Simulation summary

Ba4Ga4Se12Sn (space group P-42_1c) / vdW-DF-cx / calculated band gap: 1.3 eV [measured: band gap = 2.16 eV (tetragonal)]
KBiSe2 (space group R-3m) / PBEsol / lattice constant a: 4.237 Å / lattice constant c: 22.875 Å [measured: a = 4.264, c = 23.029 Å (298 K, synchrotron powder diffraction)]
CsTi3Bi5 (space group P6/mmm) / r2SCAN / bulk modulus: 26 GPa
scheelite-type lithium gadolinium fluoride / r²SCAN+rVV10 / lattice constant a: 5.178 Å / lattice constant c: 10.931 Å
cubic tin telluride, single point on the r2SCAN geometry / evGW0 / calculated band gap: 0.3 eV [measured: band gap = 0.18 eV (rock salt)]
rock-salt calcium telluride / OFR2 / elastic constant C33: 96.1 GPa / elastic constant C44: 20.1 GPa / elastic constant C66: 20.1 GPa
lanthanum dititanate (space group P2_1) / r²SCAN0 / calculated band gap: 5.6 eV [measured: band gap = 3.8 eV (monoclinic perovskite)]
geversite (platinum diantimonide) / r²SCAN+D4 / volume: 23 Å³ per atom [measured: volume = 22.28 Å³/atom (diffraction)]
perovskite neodymium gallate / r²SCANh / volume: 11 Å³ per atom [measured: volume = 11.44 Å³/atom (diffraction)]
alpha-silver orthovanadate / HSEsol / lattice constant a: 10.212 Å / lattice constant b: 4.948 Å / lattice constant c: 10.092 Å / cell angle β: 116.38 degrees [measured: a = 10.188, b = 4.975, c = 10.201 Å (single crystal, 153 K, single-crystal X-ray diffraction, on the paper's own axes)]
BiClCu3O8Se2 francisite / r²SCANh / lattice constant a: 6.319 Å / lattice constant b: 9.639 Å / lattice constant c: 7.268 Å [measured: a = 6.354, b = 9.63, c = 7.22 Å (diffraction, on the paper's own axes)]
monoclinic lanthanum phosphate / r²SCAN0 / energy of formation: -3.4 eV per atom [measured: formation enthalpy = -1912.5 kJ/mol (monoclinic, 298 K)]
lanthanum orthoferrite (LaFeO3) / B3LYP / energy of formation: -2.8 eV per atom [measured: formation enthalpy = -1374 kJ/mol, or -2.848 eV/atom (298 K)]
zircon-type ScPO4 (space group I41/amd) / PBE0 / lattice constant a: 6.598 Å / lattice constant c: 5.778 Å [measured: a = 6.578, c = 5.796 Å (tetragonal)]
wurtzite magnesium telluride / HSEsol / energy of formation: -1.0 eV per atom [measured: formation enthalpy = -209.3 kJ/mol (wurtzite, 298 K)]
chalcopyrite cadmium germanium arsenide / PBEsol / elastic constant C33: 79.7 GPa / elastic constant C44: 39.2 GPa / elastic constant C66: 37.9 GPa [measured: C33 = 86.6 GPa (single crystal), C44 = 42.1 GPa (tetragonal, single crystal, 298 K), C66 = 42.3 GPa (single crystal)]
monoclinic chromium(III) chloride / r²SCAN+D4 / lattice constant a: 5.977 Å / lattice constant b: 10.347 Å / lattice constant c: 6.134 Å / cell angle β: 108.37 degrees [measured: a = 5.96, b = 10.319, c = 6.116 Å (monoclinic, powder, 293 K, neutron diffraction, on the paper's own axes)]
lithium nitrate (space group R-3c) / r²SCAN+D4 / volume: 9 Å³ per atom
Fe3Si (space group Fm-3m) / HSE06+D3 / spin moment of Fe: 2.95 μB [measured: ordered moment = 1.2 μB (for Fe)]
orthorhombic O3TiY / r2SCAN / energy of formation: -3.5 eV per atom
FeB-type LaSi (space group Pnma) / LDA / energy of formation: -0.8 eV per atom [measured: formation enthalpy = -0.65 eV/atom (298 K)]
BaCuFTe (space group P4/nmm), single point on the r2SCAN geometry / an optimally tuned hybrid with spin-orbit coupling / calculated band gap: 2.2 eV [measured: band gap = 2.3 eV (P4/nmm, 298 K, bulk)]
cubic CsPbCl3 (space group Pm-3m), on the r2SCAN+rVV10 structure / QSGW with the vertex / calculated least direct gap: 4.06 eV
Tl4CdI6 (space group P4/mnc), on the r2SCAN+rVV10 structure / G₀W₀@r²SCAN, plus r²SCAN's shift by spin-orbit coupling / calculated band gap: 2.9 eV [measured: band gap = 2.8 eV (direct)]
Ag2GeIn2Se6 (space group Cc) / rVV10 / volume: 27 Å³ per atom [measured: volume = 25.76 Å³/atom (diffraction)]
trirutile-type magnesium tantalate / r²SCAN, corrected for spin-orbit coupling / energy of formation: -3.1 eV per atom
clathrate-I Au3Ba4Ge20 / r²SCAN+D3 / longitudinal speed of sound: 4.01 km/s / transverse speed of sound: 2.14 km/s / Debye temperature: 249 K [measured: Debye temperature = 249 K (type-I clathrate, calorimetric, heat capacity)]
L21 GaNi2V / r²SCAN-L / spin moment of Ni: 0.00 μB / spin moment of V: 0.00 μB
lutetium nickel borocarbide (space group I4/mmm) / revPBE / energy of formation: -0.5 eV per atom
zinc-blende BeS (space group F-43m), on the r2SCAN structure / TASK / calculated least direct gap: 7.06 eV
NaCl-type ytterbium monosulfide / r²SCAN+D3 (remark: without LO-TO splitting) / top optical phonon: 237 cm⁻¹ [measured: zone-centre TO phonon = 199 cm⁻¹ (IR)]
cesium silver bismuth bromide (space group Fm-3m), geometry: r2SCAN-rVV10 / G₀W₀@HSE06 / calculated least direct gap: 4.07 eV [measured: Cs2AgBiBr6 (Fm-3m): smallest direct gap = 2.5 eV (film, optical absorption)]